Computed values

HfIrAl [Pnma, #62], iridium-193 Mössbauer spectra | r²SCAN | quadrupole splitting ΔEQ of Ir: 5.13 mm/s | iridium electric field gradient (Vzz): 28.9 ×10²¹ V/m² | ηQ(Ir): 0.99
Pd₅Pt₄Au [P4/mmm, #123] | r²SCAN | gold electric field gradient (Vzz): 1.78 ×10²¹ V/m² | ηQ(Au): 0.00 | magnitude of the Au quadrupole coupling constant: 23.5 MHz | highest Au NQR frequency: 11.8 MHz
BSeF [P3m1, #156] | r2SCAN+rVV10 | square root of the c-axis mean-square displacement (MSD) of B at 298 K: 0.140 Å | 298 K rms displacement ⟨u_⊥c²⟩^(1/2) of boron atoms: 0.092 Å | square root of the c-axis mean-square displacement (MSD) of Se at 298 K: 0.153 Å | 298 K rms displacement ⟨u_⊥c²⟩^(1/2) of selenium atoms: 0.075 Å | square root of the c-axis mean-square displacement (MSD) of F at 298 K: 0.138 Å | 298 K rms displacement ⟨u_⊥c²⟩^(1/2) of fluorine atoms: 0.160 Å
CaSn₅Te₆ [C2/m, #12], at 300 K | r2SCAN+rVV10 | frequency ω at which the normalized cumulative κL reaches 50%: 45 1/cm | frequency ω at which the normalized cumulative κL reaches 90%: 91 1/cm
AlInAs₂ (001) [zincblende (100)]/MgGeAs₂ (001) heterostructure | r2SCAN+rVV10 (remark: not checked against measurements) | barrier height for holes going from AlInAs₂ to MgGeAs₂: 0.00 eV | barrier height for electrons going from MgGeAs₂ to AlInAs₂: -0.09 eV
Ba₆Rh₂PdAu [R3, #146], gold-197 Mössbauer spectra | r²SCAN | quadrupole splitting ΔEQ of Au: -1.27 mm/s | gold electric field gradient (Vzz): -12.0 ×10²¹ V/m² | ηQ(Au): 0.00
La₂IrPdAs₂O₂ [P4̄m2, #115] | r²SCAN | iridium electric field gradient (Vzz): 2.17 ×10²¹ V/m² | ηQ(Ir): 0.00
CdGaAsS [R3m, #160], Gd(Cd) center | r2SCAN with HSE06 band edges (remark: further charges may be stable; 4f levels left out) | transition level ε(+/0) measured from the VBM: 1.38 eV | donor ionization energy (+/0): 0.01 eV
wurtzite-derived Mg₂SbN₃, W(Sb) center | r2SCAN with HSE06 band edges (remark: further charges may be stable) | donor ionization energy (+/0): 0.10 eV
Sr₄V₂O₄(Se₂O₅)(SeO₃)₄ [Fdd2, #43], on the r2SCAN structure | G0W0@HSE06 | calculated electronic band gap: 5.44 eV; vs measured: band gap 2.66 eV (powder, UV-vis diffuse reflectance)
CuNbO₃ [C2/m, #12], Mg(Cu) center, site 4i at 0.22 0 0.21, in the growth that favours it most | r2SCAN with HSE06 band edges (remark: further charges may be stable) | defect formation energy at mid-gap: 1.24 eV
Y₂MnIr₂ [Immm, #71], iridium-193 Mössbauer spectra | r²SCAN | quadrupole splitting ΔEQ of Ir: -4.89 mm/s | iridium electric field gradient (Vzz): -29.9 ×10²¹ V/m² | ηQ(Ir): 0.61